Calculated properties

formula & space group & case & expt. & method & result \\
\hline
ScHI$_{2}$ & R3m, No. 160 & - & - & r2SCAN+D3(BJ) & calculated smallest direct gap 2.619 eV \\
CuH$_{4}$WNTe$_{4}$ & I-4, No. 82 & - & - & HSE06+D3 & calculated smallest direct gap 1.407 eV \\
Zn$_{6}$S$_{5}$Se & P31m, No. 157 & - & - & hybrid DFT (HSE06) & calculated smallest direct gap 3.246 eV \\
Kr & P6$_{3}$/mmc, No. 194 & - & Kr (Fm-3m): band gap 11.6 eV (exciton series limit in absorption and reflection) & RS-DDH & calculated smallest direct gap 11.89 eV \\
N & P-1 & at 3 GPa & N2 (Pa-3): optical gap 8.5 eV (film, 6 K, VUV absorption) & PBEsol+D3 & calculated smallest direct gap 6.446 eV \\
Be2CdSe3 & Cc & on the lattice of Be2ZnSe3 & - & PBEsol0 & calculated smallest direct gap 4.130 eV \\
Al$_{4}$SnSiTe$_{2}$ & I-4, No. 82 & in the Al$_{4}$SnSiSe$_{2}$ lattice & - & DD-r2SCANH & calculated smallest direct gap 1.433 eV \\
Li$_{2}$AgF$_{3}$ & P-3m1, No. 164 & under 3 GPa & - & AM05 & calculated smallest direct gap 2.385 eV \\
ScNbO4 & Cmmm & -0.8% uniaxial strain along [100] & unstrained ScNbO4 (monoclinic wolframite-type, P2/c): band gap 4.8 eV (powder, UV-vis diffuse reflectance) & GW (G0W0@r2SCAN) & calculated smallest direct gap 3.743 eV \\
In$_{6}$TaVO$_{8}$ & Pmm2, No. 25 & +1.6% isotropic strain within the (001) plane & - & DFT (r2SCAN) & calculated smallest direct gap 1.568 eV \\
GeCl$_{3}$ & R-3, No. 148 & - & - & evGW0@r2SCAN & calculated smallest direct gap 7.128 eV \\
C5H12Cl2N2Pd & P212121 & at 3 GPa & - & hybrid DFT (HSE06) & calculated smallest direct gap 3.793 eV \\
AgGaTe$_{2}$ & I-42d, No. 122 & (001) in-plane biaxial strain of +1.5%, no out-of-plane cell relaxation & unstrained AgGaTe2 (chalcopyrite, I-42d): band gap 1.32 eV (direct) & hybrid DFT (HSE06) & calculated smallest direct gap 1.089 eV; direction-averaged hole mass m$_{h}$ (harmonic mean) 0.208 m0; elastic strain energy 3.840 meV per atom; ⟨σ$_{∥}$⟩ (tension positive) 1.339 GPa \\
Ag2Mo2O7 & P-1 & -1% biaxial strain in the (100) plane & unstrained Ag2Mo2O7 (P-1): smallest direct gap 2.71 eV (diffuse reflectance) & r2SCANh & calculated smallest direct gap 3.151 eV \\
Mo$_{2}$S$_{2}$SeTe & P3m1, No. 156 & -2% isotropic strain within the (0001) plane & - & r2SCAN+rVV10 & calculated smallest direct gap 1.424 eV \\
Pb$_{2}$H$_{4}$O$_{2}$SSe & Pc, No. 7 & - & - & mBEEF & calculated smallest direct gap 1.877 eV \\